Calculated properties

Calculations on SrLaFe2O6 in Fm-3m with PBEsol+DMFT yield a largest lasting moment of a d shell in the paramagnet of 4.112 μB and a largest instantaneous moment of a d shell of 4.220 μB.

With LDA, we obtain for Ag1 Co1 Ni2 in R-3m, #166 a density of states within about 0.2 eV of the Fermi level of 1.272 states/eV per atom, a mean Fermi velocity of 2.749 10⁵ m/s, a spin polarisation near the Fermi level of -71.94 % and a largest spin moment on one atom of 1.685 μB.

Calculations on CdSb-type zinc monoarsenide (at 4 GPa) with HSE06 yield a calculated band gap of 1.1 eV. When ZnAs (Pbca) at ambient pressure is measured, the band gap is 0.9 eV (diffuse reflectance).

With r2SCAN, we obtain for C3 Ge1 Si1 Sn5 in Cm, #8 a density of 5.996 g/cm³, a mean distance to the nearest neighbour of 2.243 Å, a lattice constant a of 19.72 Å, a lattice constant b of 3.833 Å, a lattice constant c of 5.568 Å and a β of the conventional cell of 106.0 °.

Calculations on Ca2 Zn3 in Immm, #71 with PBEsol yield a lowest optical phonon at the zone centre (negative if imaginary) of 79.47 cm⁻¹, an electron-phonon coupling constant λ of 0.373 and an electrons' mean free path at 300 K of 7.405 nm.

With LDA, we obtain for BaPd5 in P6/mmm a volume of 18 Å³/atom.

Calculations on Hf1 N6 Nb2 Zr3 in P-6m2, #187 with r2SCAN yield a lattice constant a of 3.097 Å, a lattice constant c of 16.58 Å, a density of 8.707 g/cm³ and a mean distance to the nearest neighbour of 2.242 Å.

Calculations on WVGe in P4/nmm with MACE-MPA-0 (machine-learned potential) yield a volume of 14 Å³/atom.

With HSE06, we obtain for Pd3Au in I4/mmm (at 2 GPa) a lowest optical phonon at the zone centre (negative if imaginary) of 120.6 cm⁻¹.

Calculations on RbNaMg2Sb2 in P4mm with B1WC yield a calculated smallest direct gap of 1.685 eV.

With r2SCAN, we obtain for MgYNi2Si2 in P-3m1 a density of 5.092 g/cm³, a mean distance to the nearest neighbour of 2.500 Å, a lattice constant a of 4.042 Å, a lattice constant c of 6.612 Å and a mean distance from the Ni site to its 3 nearest neighbours of 2.347 Å.

Calculations on Ba1 Cu2 In1 in R3m, #160 with WC yield a volume of 24 Å³/atom.

With B3LYP+SOC, we obtain for F6 Hg1 Pd1 in R-3, #148 a calculated smallest direct gap of 3.845 eV.

With r2SCAN, we obtain for ordered Sc0.6In0.4N in R-3m, #166 a formation energy of -1.3 eV/atom.

With MGGAC, we obtain for AlBAsSb in Pmm2 (+1% biaxial strain in the (001) plane, other dimensions held) (remark: doubtful: the gap is so narrow that the bands may be crossed or inverted) a calculated smallest direct gap of 0.286 eV.

With r²SCAN+D3(BJ)-ATM, we obtain for Ga1 In1 O6 Sn1 Sr1 in R3, #146 (using the SrAlInSnO6 cell parameters) a static dielectric constant of 11.

With HSE06, we obtain for Al2 Sc1 Zn1 in F-43m, #216 (using the Mg2ScZn cell parameters) (remark: doubtful) a density of states within about 0.2 eV of the Fermi level of 0.740 states/eV per atom and a mean Fermi velocity of 6.297 10⁵ m/s.

Calculations on Ba1 Cu1 O2 Se1 Sr1 in I4/mmm, #139 (under biaxial strain of +1% in the (001) plane) with HSE06 yield a volume of 19 Å³/atom.

Calculations on Ba1 Mg1 Sb1 in I4/mmm, #139 with PBEsol+D3 yield a volume of 31 Å³/atom.

Calculations on Ag3 Au1 Pd6 Sn2 in Cm, #8 with MACE-MPA-0 (machine-learned potential) yield a shear modulus (Hill average) of 36.25 GPa, a Young's modulus (Hill average) of 98.65 GPa, a highest zone-centre vibration of the computed cell of 172.7 cm⁻¹, an energy of mixing from Pd3Ag2Sn and Pd3Au2Sn in the Cmmm structure of -4.125 meV/atom, a Poisson's ratio (Hill average) of 0.361 and a longitudinal speed of sound in a polycrystal of 3.829 km/s.

With PBEsol, we obtain for Cs3NbSeTe3 in R3m a calculated band gap of 1.4 eV.

Calculations on Cl6 Cu2 Si1 in R3, #146 with r²SCAN+D3(BJ) yield an electron effective mass of 0.59 m_e.

With GAM, we obtain for Au1 Pt1 Sn4 in P4/mmm, #123 a formation energy of -0.2 eV/atom.

Calculations on As1 B1 In3 P3 in Cm, #8 with r2SCAN yield a hole mass (harmonic mean over directions) of 0.128 m_e.